Simulation summary

CaCu5-type LaCo5 (P6/mmm, no. 191) by LDA -> computed band gap 0.00 eV
trigonal Mo2SSe3 (P3m1, no. 156) by PBE+D3(BJ) -> volume 19.1 Å³ per atom
MgCdBr4, two-dimensional (2D) nanosheet by PBE+D3 (remark: without LO-TO splitting) -> highest zone-center phonon frequency 295 cm⁻¹
tetragonal GeSi7 (P-4m2, no. 115) by Tersoff (force field) -> lowest optical phonon at the zone centre (negative if imaginary) 135.0 cm⁻¹
rhombohedral In2PAs (R3m, no. 160), uniaxial strain ε = +1% along [11-20] by GGA-PBEsol -> energy relative to the unstrained cell 0.618 meV/atom, uniaxial stress, positive in tension 0.765 GPa
cubic TiS (F-43m, no. 216) by MACE-MPA-0 (machine-learned potential) -> volume 19.9 Å³ per atom [experiment: TiS (R-3m): volume = 14.86 Å³/atom (diffraction)]
1T-TiTe2 (P-3m1, no. 164), same cell size and shape as ZrTe2 by PBE+D3(BJ) -> density of states within about 0.2 eV of the Fermi level 0.486 states/eV per atom, mean Fermi velocity 3.602 10⁵ m/s
orthorhombic VSi (Amm2, no. 38) by GGA-PBE -> density 4.936 g/cm³, mean distance to the nearest neighbour 2.537 Å, lattice constant a 3.891 Å, lattice constant b 2.996 Å, lattice constant c 4.562 Å, shortest distance from V to another atom 2.537 Å
monoclinic ZrTiC2 (P2/m, no. 10) by GGA-PBEsol -> density 5.813 g/cm³, mean distance to the nearest neighbour 2.181 Å, lattice constant a 2.896 Å, lattice constant b 2.978 Å, lattice constant c 5.465 Å, β of the conventional cell 98.71 °
rhombohedral Y2Sc4InN7 (R3m, no. 160) by GGA-PBE -> lattice constant a 3.305 Å, lattice constant c 56.16 Å, density 5.350 g/cm³, mean distance to the nearest neighbour 2.316 Å, shortest distance from N to its first shell of neighbours 2.265 Å, longest distance from N to its first shell of neighbours 2.405 Å
Mo2Ga5 (P4/mbm), +5.4% shear strain between [100] and [001] by GGA-PBEsol -> density of states within about 0.4 eV of the Fermi level 0.467 states/eV per atom, energy relative to the unstrained cell 6.188 meV/atom, shear stress 2.449 GPa
orthorhombic Nb2WMoSe8 (Imm2, no. 44), -4.5% (010) biaxial strain by optB88-vdW (remark: doubtful) -> density of states within about 0.4 eV of the Fermi level 0.464 states/eV per atom
tetragonal GaAl2As3 (I-4m2, no. 119) by GGA-PBE (remark: without LO-TO splitting) -> highest zone-center phonon frequency 374 cm⁻¹
low kalsilite (KAlSiO4), -3% (11-20) biaxial strain by HSE06@PBE -> computed smallest direct gap 6.440 eV
orthorhombic Ni2GeSi (Pmc21, no. 26), +2.4% (001) biaxial strain by r²SCAN -> density of states within about 0.2 eV of the Fermi level 0.292 states/eV per atom
PbWO5 (Pmm2), at 8 GPa by r²SCAN -> lattice constant a 3.789 Å, lattice constant b 13.52 Å, lattice constant c 3.831 Å, density 7.971 g/cm³, mean distance to the nearest neighbour 1.900 Å, mean distance from the Pb site to its 5 nearest neighbours 2.097 Å
Al2NP (P-4m2), on the lattice of Ga2NP by LDA (remark: without LO-TO splitting) -> highest zone-center phonon frequency 509 cm⁻¹
rhombohedral ScGaMgO4 (R3m, no. 160), +4.5% (10-10) biaxial strain, out-of-plane dimension fixed by PET-MAD-S 1.6 (machine-learned potential) -> energy relative to the unstrained cell 48.09 meV/atom, mean in-plane stress, positive in tension 13.90 GPa
Nb3Au (Pm-3n), -3% uniaxial strain along [111], other dimensions held by PET-OMAD-S (machine-learned potential) -> energy relative to the unstrained cell 11.52 meV/atom, uniaxial stress, positive in tension -7.394 GPa
Fe3SO6 (R3) by LDA (remark: doubtful: the smearing may have much effect on the result) -> net magnetic moment 0.41 μB per atom
trigonal SrCu2As2 (P-3m1, no. 164), +1.2% (0001) biaxial strain by CHGNet 0.3.0 (machine-learned potential) -> energy relative to the unstrained cell 0.784 meV/atom, mean in-plane stress, positive in tension 0.489 GPa
rhombohedral PdCo3GeSi3 (R3, no. 146), +1% (0001) biaxial strain by GGA-PBE -> density of states within about 0.2 eV of the Fermi level 0.443 states/eV per atom, energy relative to the unstrained cell 2.120 meV/atom, mean in-plane stress, positive in tension 2.770 GPa
tetragonal NbWO4 (I-4m2, no. 119), uniaxial strain ε = +2.25% along [100] by GGA-PBEsol -> density of states within about 0.2 eV of the Fermi level 0.234 states/eV per atom
trigonal MgGeN2 (P3m1, no. 156), +3% (0001) biaxial strain, out-of-plane dimension fixed by RPBE -> lowest optical phonon at the zone centre (negative if imaginary) 159.7 cm⁻¹